{"compound": "Mg2BiI", "space_group": "I-42d", "method": "r2SCAN", "volume [Å³/atom]": 37.4}
{"compound": "MgV2CN2", "space_group": "P63/mmc", "method": "PBEsol", "density [g/cm³]": 5.11, "energy above competing phases [meV/atom]": 113, "states at Fermi level [per eV per atom]": 0.31}
{"compound": "SmHgW2O8", "space_group": "P-1", "system": "(001) slab", "method": "r²SCAN+rVV10", "surface energy [J/m2]": 0.44}
{"compound": "Ba4Mo6O19", "space_group": "I23", "method": "r2SCAN", "density [g/cm³]": 5.57, "energy above competing phases [meV/atom]": 107, "cohesive energy [eV/atom]": 5.81}
{"compound": "β-antimony tetroxide", "method": "r²SCAN+rVV10", "bulk modulus [GPa]": 109, "lab value": "bulk modulus 105 GPa (powder, 296 K, synchrotron XRD in a diamond anvil cell)"}
{"compound": "Sr3Ti3O8", "space_group": "Cmmm", "system": "double counting: following, bands: r2scan, kelvin: 600, wavelength: 633", "method": "r²SCAN+DMFT at 600 K with no U on the anions, paramagnetic", "energy of the lowest plasmon by DMFT, for the best-conducting or the mean polarisation [eV]": 1.88}
{"compound": "Se2S", "space_group": "P2_1/c", "method": "r2SCAN", "magnetic moment [μB/atom]": 0.00}
{"compound": "Tl2Sn2TeS4", "space_group": "C2/c", "method": "DD-r²SCANH with spin-orbit coupling", "computed band gap [eV]": 2.07}
{"compound": "RuOsAl6", "space_group": "Cmmm", "method": "HSE06", "computed least direct gap [eV]": 1.30, "density [g/cm³]": 5.43, "energy above competing phases [meV/atom]": 37}
{"compound": "LiMgB2", "space_group": "R3m", "method": "r2SCAN", "volume [Å³/atom]": 12.2}
{"compound": "Sc2Mg6N", "space_group": "P-3m1", "method": "r2SCAN", "formation energy [eV/atom]": -0.49}
{"compound": "NiGeSe", "space_group": "P2_13", "method": "r2SCAN", "magnetic moment [μB/atom]": 0.00}
{"compound": "Bi3SbS6", "space_group": "R-3m", "system": "temperature: 900, bands: hse06", "method": "Boltzmann transport with scattering in proportion to the density of states (r²SCAN's bands fitted to HSE06's, without spin-orbit coupling)", "Seebeck coefficient without doping at 900 K, with scattering in proportion to the density of states [μV/K]": -598}
{"compound": "Tc2CuIn8", "space_group": "P4/mmm", "method": "r2SCAN", "bulk modulus [GPa]": 88}
{"compound": "CaAs2O6", "space_group": "P-31m", "system": "temperature: 300", "method": "r²SCAN+rVV10", "lattice thermal conductivity along c at 300 K by the Boltzmann equation in r2SCAN [W/(m K)]": 8.85}
{"compound": "TmScO3", "space_group": "R-3", "method": "r2SCAN", "remark": "4f levels left out", "computed least direct gap [eV]": 5.23}
{"compound": "Ba6SrYb2Al6O18", "space_group": "R-3m", "method": "r2SCAN", "magnetic moment [μB/atom]": 0.00}
{"compound": "MnCoGa2", "space_group": "P2_1/c", "method": "r2SCAN", "magnetic moment [μB/atom]": 0.00, "lab value": "MnCoGa2 (Fm-3m): saturation moment per atom 0.335 μB (5 K, magnetometry)"}
{"compound": "VCoGe", "space_group": "Pnma", "method": "r2SCAN", "root-mean-square Fermi velocity [10⁵ m/s]": 1.14}
{"compound": "holmium chromite (HoCrO3)", "space_group": "Pnma", "method": "r²SCAN+U", "density [g/cm³]": 8.14, "energy above competing phases [meV/atom]": -60}
{"compound": "lithium metatitanate (Li2TiO3)", "space_group": "Fddd", "method": "r²SCAN+U", "magnetic moment [μB/atom]": 0.00}
{"compound": "Li2Ni5TiO8", "space_group": "Immm", "method": "r²SCAN, Reuss's bound at 300 K", "Reuss bulk modulus at 300 K by r2SCAN [GPa]": 163.7}
{"compound": "LiPd2Cu2", "space_group": "I4/mmm", "method": "r2SCAN", "density [g/cm³]": 9.01, "energy above competing phases [meV/atom]": 31, "cohesive energy [eV/atom]": 3.73, "states at Fermi level [per eV per atom]": 0.26}
{"compound": "metaboric acid (HBO2)", "space_group": "P1", "method": "r2SCAN", "shear modulus [GPa]": 70, "Young's modulus [GPa]": 159}
{"compound": "vanadium pentoxide (V2O5)", "space_group": "C2/m", "system": "wavelength: 248, thickness: 2000, diameter: 80, bias: 5, gap: HSE06, bands: semilocal", "method": "a photodiode's simulation (drift-diffusion, with HSE06's gap and AMSET on r²SCAN's bands)", "quantum efficiency at 248 nm [%]": 100}
{"compound": "Cu2Be7SnTe10", "space_group": "P-42_1m", "system": "(001) slab", "method": "r2SCAN", "remark": "may be polar", "surface energy [J/m2]": 0.52}
{"compound": "Cs3Rh2Cl9", "space_group": "P6_3/mmc", "method": "r²SCAN+rVV10", "formation energy [eV/atom]": -1.62}
{"compound": "indium nitride (InN)", "space_group": "R3m", "method": "r2SCAN", "formation energy [eV/atom]": -0.09, "lab value": "InN (P63mc): formation enthalpy -4.8 kcal/mol (298 K)"}
{"compound": "MgSb2O", "space_group": "Pmna", "method": "r2SCAN", "volume [Å³/atom]": 20.4}
{"compound": "MgBe2Cl6", "space_group": "Pna2_1", "method": "HSE06", "volume [Å³/atom]": 21.3}
{"compound": "BeGe4O9", "space_group": "P2_1/m", "method": "HSE06", "volume [Å³/atom]": 9.2}
{"compound": "Sc4HfN5", "space_group": "I4/m", "system": "spin-orbit: if heavy", "method": "Ziman's formula (on r²SCAN's electron-phonon coupling, with PBEsol's spin-orbit correction)", "rise of the phonon-limited resistivity with temperature at 300 K in r2SCAN, with any correction for spin-orbit coupling [% per K]": 0.538}